| Compound | Symmetry | Case | Method | Remark | Calculated smallest direct gap [eV] | measured |
|---|---|---|---|---|---|---|
| ZnCdSSe | Pm | ε_[010] = -2%, uniaxial | DFT-PBE | - | 0.751 | Cd0.5Zn0.5S0.5Se0.5 (wurtzite, P63mc): band gap = 2.43 eV (film, 300 K, optical transmission) |
| wurtzite ZnS | P63mc | -3.6% uniaxial strain along [11-20], other dimensions held | HSE06@PBE | - | 3.477 | unstrained ZnS (2H, P63mc): band gap = 3.91 eV (2 K, gap at Gamma) |
| InAlPSb | P-4m2 | - | WC | doubtful: the gap is so narrow that the bands may be crossed or inverted | 0.104 | - |
| ScGaN2 | P3m1 | +1.5% biaxial strain in the (11-20) plane | HSEsol | - | 3.301 | - |